Simulation summary

At the DFT-r2SCAN level, Mn3NiSn8 (P422) (remark: not the ground state; doubtful: the cell and its end members may not have kept one structure) shows a formation energy referenced to the I4/mcm phases of NiSn2 and MnSn2 of 5.879 meV per atom.
At the HISS level, CaYPt2 (P4/mmm) shows an electronic density of states near the Fermi level (within about 0.4 eV) of 0.360 states/eV per atom.
According to DFT-r2SCAN, ordered Sc0.75In0.125Ga0.125N (C2) has a volume of 11.4 Å3/atom.
According to DFT-r2SCAN, the neutral point defect Se_Te (site 2 of 5) in ordered BeZn2Se0.5Te2.5 (Cm) (36-atom host supercell, chemical potentials taken from the elemental phases) has a formation enthalpy of -0.65 eV.
At the HSEsol level, the (11-20) facet of TiNb3C3 (R3m) (7.7 Å thick film) (remark: doubtful: it includes the strain energy of another functional's geometry) shows a specific surface energy of 3.53 J/m².
According to PET-OMAD-S (machine-learned potential), the neutral point defect Ag_In (8-fold site) in AgIn3 (Pm-3m) (24-atom cell, In-rich growth conditions) has a formation enthalpy of -0.30 eV.
At the HSEsol level, a two-dimensional crystal of InCl3 shows a conduction band minimum below the vacuum level of 3.64 eV.
According to DFT-HSE06, the neutral point defect Au_Cu in PdAu6Cu (P4/mmm) (32-site supercell) has an electronic density of states near the Fermi level (within about 0.4 eV) of 0.243 states/eV per atom.
According to r2SCAN+SOC, the (100) facet of Ta3Mo (Pmma) (11.5 Å thick film) has a work function Φ of 4.79 eV.
At the DFT-r2SCAN level, the (10-10) facet of Rh2Pd7 (P-31m) (16.3 Å thick film) shows an average distance from each atom to its closest neighbor of 2.674 Å, a height difference between the highest and lowest nuclei in the film of 15.07 Å and a minimum interatomic distance of 2.512 Å.
According to DFT-r2SCAN, RuPt2Ni2Al5 (P4mm) has a volume of 13.1 Å3/atom.
At the DFT-PBEsol level, the point defect Ta_V in ordered Hf0.5Ti0.5VGe (I4mm) (substituted fraction x = 1/10) shows a substitution energy of 0.16 eV.
According to DFT-HSE06, the neutral point defect Va_O (site 2 of 4) in ordered LaTa0.5Nb0.5O4 (C2) (24-site supercell) has a mean radial shift ⟨Δr⟩ of the defect's first neighbours (negative if inward) of 0.022 Å and a maximum host-atom displacement of 0.147 Å.
According to optPBE-vdW, Pd substituting for Ni in Nb2PtNi (P4/mmm) (1 in 8) (remark: doubtful: it includes the strain energy of another functional's geometry) has a substitution energy of -0.22 eV.
As measured, CaB2SnO6 (R-3) has a volume of 10.96 Å³/atom (diffraction). According to DFT-PBEsol, CaB2SnO6 (R-3) has a volume of 11.0 Å3/atom.
At the DFT-PBEsol level, the (100) facet of Li3UO4 (I4/mmm) (4.4 Å thick film) shows a highest spin magnetic moment among all atomic sites of 0.786 μ_B.